Simulation summary

| crystal | symmetry | system | experimental value | functional | remark | result |
|---|---|---|---|---|---|---|
| CuTiGe | I4/mmm | (001) surface, 13.0 Å film | - | r2SCAN+SOC | - | electron work function 3.56 eV |
| Bi2CaO4(001) surface | C2/m, #12 | 12.2 Å film | - | r2SCAN+D3(BJ)-ATM | - | E_vac − E_CBM 3.32 eV |
| Ca2MnSbO6 | P21/m | - | - | PBEsol | not the ground state | maximum site-projected spin moment 3.310 Bohr magnetons |
| ordered Zr0.75Ti0.25O2 | Pm, #6 | - | - | PBEsol | - | atomic volume 13.5 A^3/atom |
| Li2H6PtO6 | P-3, #147 | free-standing 2D crystal, 1 layer | - | HSEsol | - | computed direct band gap 4.948 eV |
| rock-salt GaN(110) surface | - | 4.5 Å film | GaN (P63mc): work function = 4.1 eV | HSE12 | - | electron work function 4.96 eV |
| NiIr4(0001) surface | R-3m, #166 | 10.7 Å film | - | PBEsol | - | N(E) within ~0.2 eV of EF 1.634 states/eV per atom |
| SnCaN2(11-20) surface | R-3m, #166 | 13.2 Å film | bulk SnCaN2 (R-3m): band gap = 2.3 eV (UV-vis diffuse reflectance) | r2SCAN | - | computed direct band gap 0.807 eV |
| In2BaTe4 | P4/nbm, #125 | - | - | PBEsol | - | lowest q = 0 optical phonon frequency ν_opt (minus sign if imaginary) 29.32 1/cm |
| GaZn2AuBa | I4mm, #107 | neutral interstitial Ga, 25-atom cell, from the pure elements | - | HSE06 | doubtful: it includes the strain energy of another functional's geometry | defect formation energy 1.00 eV |
| NiPt5 | Pm, #6 | - | - | HSE06 | doubtful | magnetization M 0.38 μB/atom |
| Ga2MnV3C2 | P3m1, #156 | neutral H interstitial defect, 32-atom cell | - | MS0 | doubtful | net spin magnetic moment per cell 10.9 Bohr magnetons |
| NbTiGe | P-62m, #189 | neutral vacant Nb site, 27-atom cell | - | HSE06 | - | N(E) within ~0.4 eV of EF 0.367 states/eV per atom |
| VMo3S6Se2 | Pm, #6 | neutral vacant Se site (next to 1 Mo and 2 V), 24-atom cell, from the pure elements | - | PET-OMAD-S (machine-learned potential) | doubtful: it includes the strain energy of another functional's geometry | defect formation energy 2.33 eV |
| NbSe2Cl2 | P-1 | sheet, 1 layer | - | LDA | - | E_vac − E_CBM 4.27 eV |
| MnRbO2 | P-1, #2 | - | - | r2SCAN | not the ground state | length of lattice vector a 6.547 Å; b 7.737 Å; lattice parameter c 8.485 Å |
| ordered Mg0.75Zn0.25O | Imm2, #44 | - | - | HISS | - | computed direct band gap 5.533 eV |
| Co2Ge3O8(110) surface | C2/m, #12 | 14.7 Å film | - | HSE12s | - | computed energy band gap 3.99 eV |
| NiNa2RbO2 | I4/mmm, #139 | - | - | PBEsol | - | atomic volume 16.7 A^3/atom |
| La3GaO | R-3m | N substituting for O, 1 in 7 | - | HSE06 | - | N(E) within ~0.4 eV of EF 0.469 states/eV per atom |
| Cu2Au3 | - | slab model of the (001) surface, about 13 Å thick ({111} on the underlying tetragonal axes), with Pd for the outermost Au | - | vdW-DF3-opt2 | - | N(E) within ~0.2 eV of EF 0.316 states/eV per atom |
| Mn5MoV4 | P4/mmm, #123 | - | - | HSE06 | doubtful: it includes the strain energy of another functional's geometry | formation energy 0.54 eV per atom |
| Y3Rh2NiIn3 | P-62m | (10-10) surface, 19.3 Å film | - | HSE06 | doubtful: it includes the strain energy of another functional's geometry | surface energy γ 1.39 J/m² |
| Zr6GeBi2(10-10) surface | P-62m, #189 | 19.8 Å film | - | LDA | - | N(E) within ~0.2 eV of EF 0.687 states/eV per atom |